First-principles data

| Compound | Symmetry | observed | Method | Result |
|---|---|---|---|---|
| CaHfO₂S | P4/mmm | - | GGA-PBEsol | bulk modulus K 129 GPa |
| ScAl₂BSb₄ | P3m1 | - | PET-MAD-S 1.6 (machine-learned potential) | atomic volume 27.9 Å³/atom |
| PtGe₂ | Pnnm | volume 17.39 Å³/atom (diffraction) | GGA-PBE | atomic volume 18.6 Å³/atom |
| beta-SiC | - | a = 4.358 Å (β), density 3.211 g/cm³ (3C) | GGA-PBE | unit-cell edge length a 4.379 angstrom; ρ_calc 3.171 g/cc; mean nearest-neighbor separation 1.896 angstrom; minimum pair distance r_min around Si sites 1.896 angstrom |